{"formula": "rock-salt lutetium monosulfide", "xc": "r²SCAN", "volume per atom [A^3/atom]": 19.1, "observed": "volume 18.85 Å³/atom (diffraction)"}
{"formula": "InAlPBi", "sg": "R3m, #160", "xc": "r²SCAN", "volume per atom [A^3/atom]": 28.5}
{"formula": "alpha-Sr3P2O8", "xc": "PBE0@PBE", "calculated Eg [eV]": 8.57}
{"formula": "NiCuMg", "sg": "P3m1", "xc": "SevenNet-0 (machine-learned potential)", "volume per atom [A^3/atom]": 13.7}
{"formula": "AgInTe2", "sg": "P-4m2", "xc": "PET-OMat-S (machine-learned potential)", "enthalpy of formation [eV per atom]": -0.29, "observed": "AgInTe2 (I-42d): formation enthalpy -115.1 kJ/mol (powder, 298 K, solid-state EMF at 420-489 K)"}
{"formula": "gold", "sg": "R-3m, #166", "xc": "EAM (force field)", "volume per atom [A^3/atom]": 17.0, "observed": "Au (Fm-3m): volume 16.96 Å³/atom (diffraction)"}
{"formula": "VTa2NbS8", "sg": "Pmmm, #47", "case": "biaxially strained by -3% in the (001) plane, cell otherwise fixed", "xc": "PBEsol", "density of states N(E) averaged over approximately EF ± 0.4 eV [states/eV per atom]": 0.554, "degree of spin polarisation around EF [%]": 2.57, "maximum local spin moment [μ_B]": 0.127, "direction-averaged in-plane stress σip (positive for tension) [GPa]": -10.64}
{"formula": "SbBN2", "sg": "Amm2", "xc": "LDA", "remark": "doubtful: it includes the strain energy of another functional's geometry", "enthalpy of formation [eV per atom]": -0.43}
{"formula": "4H-silicon carbide", "case": "initial space group P63mc", "xc": "PBE", "relative energy vs. the P3m1 polymorph [meV/atom]": -0.26}
{"formula": "Mg2SnBr6", "case": "sheet, -1.6% biaxial strain in its plane", "xc": "r²SCAN+rVV10", "calculated direct band gap [eV]": 3.494}
{"formula": "MnPtAgGa", "sg": "F-43m", "xc": "MACE-MPA-0 (machine-learned potential)", "enthalpy of formation [eV per atom]": -0.25}
{"formula": "HgZnSe2", "sg": "P2, #3", "xc": "MACE-MPA-0 (machine-learned potential)", "arithmetic mean of the Voigt and Reuss shear moduli [GPa]": 13.70, "polycrystalline Young's modulus (Hill) [GPa]": 37.54, "Poisson's ratio from the Hill-averaged bulk and shear moduli": 0.370, "longitudinal acoustic velocity (polycrystalline average) [km/s]": 3.027, "transverse acoustic velocity vT in polycrystalline form [km/s]": 1.376, "Debye temperature derived from elastic moduli [K]": 159.4}
{"formula": "Ag2CoVF7", "sg": "Imma, #74", "xc": "r²SCAN", "maximum local spin moment [μ_B]": 2.770}
{"formula": "L12 AuAg3", "xc": "PBE", "remark": "doubtful", "mean Fermi velocity ⟨vF⟩ [10⁵ m/s]": 10.64}
{"formula": "CZTSe", "sg": "I-42m, #121", "case": "biaxial ε∥ = +2.4%, (001) plane", "xc": "PBE", "strain energy Es [meV/atom]": 5.262, "direction-averaged in-plane stress σip (positive for tension) [GPa]": 1.457}
{"formula": "Co2ReGa", "sg": "Fm-3m, #225", "xc": "LDA", "density of states N(E) averaged over approximately EF ± 0.2 eV [states/eV per atom]": 1.750, "mean Fermi velocity ⟨vF⟩ [10⁵ m/s]": 1.658, "degree of spin polarisation around EF [%]": -22.55, "maximum local spin moment [μ_B]": 0.798}
{"formula": "GaSbP2", "sg": "P-4m2, #115", "case": "keeping the GaAlP2 lattice", "xc": "MACE-MPA-0 (machine-learned potential)", "remark": "without LO-TO splitting", "highest phonon wavenumber at q = 0 (without LO–TO splitting) [1/cm]": 386}
{"formula": "Sc5InAlN7", "sg": "Cm, #8", "xc": "PET-OMat-S (machine-learned potential)", "volume per atom [A^3/atom]": 11.3}
{"formula": "hafnium disulphide", "case": "nanosheet, +3% in-plane uniaxial strain perpendicular to the shortest lattice vector", "xc": "r²SCAN+rVV10", "lowest zone-center optical phonon frequency (negative if imaginary) [1/cm]": 146.1}
{"formula": "SrMgS2", "sg": "R-3m, #166", "case": "ε_[11-20] = +2%, uniaxial", "xc": "PBE", "length of lattice vector c [Å]": 19.47, "theoretical density [g cm⁻³]": 3.216, "⟨dNN⟩ [Å]": 2.739, "shortest Mg–neighbor distance in the first coordination shell [Å]": 2.668, "maximum first-shell Mg–neighbour separation r_max [Å]": 2.736, "average lateral strain [%]": -0.536}
{"formula": "PbSnI6", "sg": "R3, #146", "case": "ε_[11-20] = -1.6%, uniaxial", "xc": "PBE0@PBE", "calculated Eg [eV]": 2.01}
{"formula": "La-123", "sg": "Pmmm, #47", "case": "biaxial ε∥ = +0.8%, (001) plane", "xc": "CHGNet 0.3.0 (machine-learned potential)", "volume per atom [A^3/atom]": 14.3}
{"formula": "In4Ga4SSe7", "sg": "P3m1, #156", "xc": "r²SCAN+D3(BJ)", "cell parameter a [Å]": 3.860, "length of lattice vector c [Å]": 32.95, "theoretical density [g cm⁻³]": 5.167, "⟨dNN⟩ [Å]": 2.529}
{"formula": "SiTi", "sg": "Fm-3m", "xc": "RPBE", "total DOS at the Fermi energy [states/eV per atom]": 0.276, "mean Fermi velocity ⟨vF⟩ [10⁵ m/s]": 3.248}